First-principles data

At the mBJ level, stishovite (SiO2) [P42/mnm] shows a theoretical band gap of 6.81 eV. As measured, it has an optical gap of 8.75 eV (single crystal, 290 K, optical absorption threshold).

According to DFT (PBEsol), the (010) surface of Ag2AuGaF6 [C2/m] (8.5 Å film) has a surface energy of 0.23 J/m2.

At the DFT (PBEsol) level, a neutral native tin interstitial (Sn_i) in ordered Sn6Ge0.5Si0.5O8 [P3m1] (30-atom cell, from the pure elements) shows a defect formation energy of 1.82 eV.

According to DFT (r2SCAN), Na substituting for Nb in cubic perovskite BaNbO3 [Pm-3m] (1 in 8) (remark: doubtful) has a density of states within about 0.4 eV of the Fermi level of 0.186 states/eV per atom.